DFT results

1. ScB2N3 [Cm], under biaxial strain of +1% in the (001) plane: GGA-PBE lattice constant a 10.93 Å, lattice constant b 2.716 Å, lattice constant c 7.456 Å, density 3.361 g/cm³, mean distance to the nearest neighbour 1.589 Å, shortest distance from Sc to its first shell of neighbours 1.991 Å
2. ferroelectric lithium niobate, initial symmetry: Cc (No. 9): MACE-MPA-0 (machine-learned potential) volume 11 Å³ per atom [measured: volume = 10.55 Å³/atom (diffraction)]
3. NbMoO5 [Amm2], at a pressure of 8 GPa: LAK calculated band gap 0.0 eV
4. Li2SiO3 (lithium metasilicate) [Cmc2_1]: revPBE (remark: doubtful: it includes the strain energy of another functional's geometry) energy of formation -2.4 eV per atom [measured: formation enthalpy = -1648.1 kJ/mol (298 K)]
5. BaFe2HfO6 [R3]: MACE-MPA-0 (machine-learned potential) shear modulus (Hill average) 48.71 GPa, Young's modulus (Hill average) 130.1 GPa, elastic constant C11 248.9 GPa, elastic constant C12 111.4 GPa, elastic constant C13 79.45 GPa, elastic constant C33 175.8 GPa
6. TiO2 (titanium dioxide) [P4_2/nmc], at the lattice parameters of ZrO2: r2SCAN0 calculated smallest direct gap 4.551 eV [measured: unstrained TiO2 (anatase, I41/amd): smallest direct gap = 3.98 eV (experiment quoted from earlier work)]
7. HfMoTi2O8 [Pmmm]: PET-OMat-S (machine-learned potential) (remark: without LO-TO splitting) top optical phonon 789 cm⁻¹
8. InScZnO4 [R3m]: LDA static permittivity 13
9. matlockite (PbFCl): GGA-PBE lowest optical phonon at the zone centre (negative if imaginary) 36.22 cm⁻¹, mean electronic relative permittivity 4.521, long-wavelength refractive index (mean over directions) 2.126, birefringence (extraordinary less ordinary index) -0.133 [measured: refractive index = 2.1 (matlockite, at 589 nm)]
10. SrSe2 [I4/mcm]: WC shear modulus (Hill average) 25.97 GPa, Young's modulus (Hill average) 65.92 GPa, elastic constant C11 75.79 GPa, elastic constant C12 53.36 GPa, elastic constant C13 24.89 GPa
11. HfSnGe2O8 [Cmm2]: LDA (remark: doubtful: it includes the strain energy of another functional's geometry) energy of formation -2.4 eV per atom
12. Mg3Bi [Pm-3m]: GGA-PBEsol volume 24 Å³ per atom
13. InGaN2 [F-43m]: PBEsol+D3(BJ) (remark: doubtful: it includes the strain energy of another functional's geometry) energy relative to the R3m order 0.094 meV/atom
14. ordered Hf0.5Zr0.5O2 [C2/m]: GGA-PBE (remark: doubtful) hole mass (harmonic mean over directions) 0.717 m_e
15. Y2GeSiO7 [Cm], at the lattice parameters of La2GeSiO7: GGA-PBE bulk modulus 71 GPa
16. GaAlN2 [P3m1]: GW (G0W0@PBE) calculated smallest direct gap 4.046 eV
17. Si4Ge2CSn [P3m1], P3m1 configuration, 31% heteroatomic pairs: GGA-PBEsol volume 20 Å³ per atom
18. HfTaSnS6 [P3m1]: PBE+D3(BJ) energy of formation -1.1 eV per atom
19. ordered Ge0.3Si0.7 [Cm], uniaxial strain ∥ [100]: +2.4%, transverse dimensions constant: HSE06@PBE calculated band gap 1.0 eV [measured: Ge0.3Si0.7 (alloy, amorphous): optical gap = 1.55 eV (film, hydrogenated (a-Si1-xGex:H), glow discharge)]
20. TiMoAl4 [P2/c]: MACE-MPA-0 (machine-learned potential) lowest optical phonon at the zone centre (negative if imaginary) 114.4 cm⁻¹
21. Sr4RuFeO8 [Cmmm]: PBE+U net moment 0.0 μB per atom
22. BNbC2 [P63mc]: GGA-PBEsol lowest optical phonon at the zone centre (negative if imaginary) -97.86 cm⁻¹
23. ordered Sn0.5Si0.5O2 [P2_1], uniaxial strain ε = -0.75% along [001]: GGA-PBE volume 18 Å³ per atom
24. ordered Sn0.75Ge0.25O [Cm]: LDA volume 16 Å³ per atom
25. Eu2Fe15Al2C3 [R-3m]: PBE+U volume 13 Å³ per atom
26. ordered SnS0.5Se0.5, two-dimensional (2D) nanosheet, at the lattice parameters of Ge2SSe: HSE06@PBE calculated band gap 1.5 eV
27. ordered MoTe1.5S0.5, two-dimensional (2D) nanosheet: PBE+SOC calculated band gap 1.0 eV
28. Ga (gallium) [Cmce]: GGA-PBEsol lattice constant a 4.498 Å, lattice constant c 4.512 Å, density 5.970 g/cm³, mean distance to the nearest neighbour 2.495 Å, shortest distance from Ga to its first shell of neighbours 2.495 Å, longest distance from Ga to its first shell of neighbours 2.772 Å [measured: a = 4.523, b = 7.661, c = 4.524 Å (diffraction, on the paper's own axes), density = 5.904 g/cm³ (near STP)]
29. Cd3BiNAs2 [P-6m2], at a pressure of 3 GPa: r²SCAN lattice constant a 4.322 Å, lattice constant c 10.94 Å, density 6.659 g/cm³, mean distance to the nearest neighbour 2.437 Å, shortest distance from N to its first shell of neighbours 2.387 Å, longest distance from N to its first shell of neighbours 2.496 Å
30. ordered In1.5Ga0.5O3 [R3]: RPBE (remark: doubtful) hole mass (harmonic mean over directions) 1.671 m_e
31. ordered Sn0.25Ge0.5Si0.25O2 [Pmmm]: rigid-ion Morse (force field) highest zone-centre vibration of the computed cell 999.7 cm⁻¹, energy relative to the Imm2 order 1.928 meV/atom
32. Cs2PtI6 [Fm-3m], +1.2% biaxial strain in the (001) plane: HSE06@PBE calculated smallest direct gap 1.308 eV [measured: unstrained Cs2PtI6 (Fm-3m): band gap = 1.3 eV (powder, experimental gap)]